DFT results

Sn2GeSiO8 [Cmm2], +3% biaxial strain in the (010) plane, other dimensions held | SCAN | theoretical E<sub>g</sub>^dir: 0.975 eV
Mn<sub>2</sub>ZrSnO<sub>6</sub> [No. 146] | LDA | theoretical E<sub>g</sub>^dir: 1.157 eV
hexagonal Ge2Sb2Te5 [P-3m1], on the lattice of Ge2Bi2Te5 | HSE06@PBE | theoretical E<sub>g</sub>^dir: 0.827 eV [experimental value: unstrained Ge2Sb2Te5 (hexagonal, P-3m1): optical gap 0.5 eV]
AlB<sub>3</sub>N<sub>4</sub> [No. 187] | PBEsol+D3 | theoretical E<sub>g</sub>^dir: 2.303 eV
Ba2ZrTiO6 [I4mm], on the lattice of Pb2ZrTiO6 | r2SCAN | theoretical E<sub>g</sub>^dir: 2.841 eV
HfZrO4 [Pc], -2% biaxial strain in the (100) plane | PBE | theoretical E<sub>g</sub>^dir: 4.047 eV
rhombohedral lithium nitrate [R3m, #160] | PBE+D3 | theoretical E<sub>g</sub>^dir: 2.213 eV
Sr<sub>3</sub>HfTiO<sub>7</sub> [No. 107], -2.4% biaxial strain in the (001) plane | PBE0 | theoretical E<sub>g</sub>^dir: 4.463 eV
SrTiN2 [P4/nmm] | HSE06 | theoretical E<sub>g</sub>^dir: 1.910 eV [experimental value: band gap 1.63 eV (polycrystal, optical absorption edge)]
WMo<sub>2</sub>S<sub>6</sub> [No. 156] | rev-vdW-DF2 | theoretical E<sub>g</sub>^dir: 1.522 eV
hydrogen (H) [No. 139], -1.2% uniaxial strain along [001] | HSE06 | theoretical E<sub>g</sub>^dir: 11.22 eV [experimental value: unstrained H2 (solid, P63/mmc): optical gap 11.1 eV (solid hydrogen, absorption edge, approximate)]
LaBN<sub>2</sub> [No. 2], -1.5% biaxial strain in the (010) plane | PBE | theoretical E<sub>g</sub>^dir: 2.244 eV
lead zirconate titanate 50/50 (Pb<sub>2</sub>ZrTiO<sub>6</sub>) [No. 123], at 10 GPa | PBE | theoretical E<sub>g</sub>^dir: 2.311 eV
Pb<sub>2</sub>TiSnO<sub>6</sub> [No. 107], +2% uniaxial strain along [100] | LAK | theoretical E<sub>g</sub>^dir: 3.266 eV
ordered Na<sub>0.5</sub>Li<sub>0.5</sub>C [No. 44], +1% biaxial strain in the (010) plane | B3LYP | theoretical E<sub>g</sub>^dir: 5.331 eV
BiCl3, sheet | LDA | theoretical E<sub>g</sub>^dir: 3.310 eV
Ti2GeO6 [C222] | GW (G0W0@PBE) | theoretical E<sub>g</sub>^dir: 6.127 eV
La<sub>2</sub>ScAlO<sub>6</sub> [No. 87] | rSCAN | theoretical E<sub>g</sub>^dir: 3.920 eV
zinc-blende GaAs [F-43m] | HSE06+D3(BJ) | theoretical E<sub>g</sub>^dir: 1.056 eV [experimental value: band gap 1.43 eV (bulk)]
zincblende magnesium telluride | PBE0 | theoretical E<sub>g</sub>^dir: 3.753 eV [experimental value: band gap 3.6 eV]
MgSn5O6 [P4mm], +1.2% biaxial strain in the (001) plane | HSE06@PBE | theoretical E<sub>g</sub>^dir: 2.175 eV
chalcopyrite NaPN2 [I-42d] | GW (G0W0@PBEsol) | theoretical E<sub>g</sub>^dir: 6.699 eV
B1 barium monosulfide | GW (G0W0@PBEsol) | theoretical E<sub>g</sub>^dir: 3.688 eV [experimental value: smallest direct gap 3.94 eV (NaCl type, single crystal, 2 K, direct gap at X point)]
Sc<sub>2</sub>BN<sub>3</sub> [No. 164] | HSEsol | theoretical E<sub>g</sub>^dir: 2.751 eV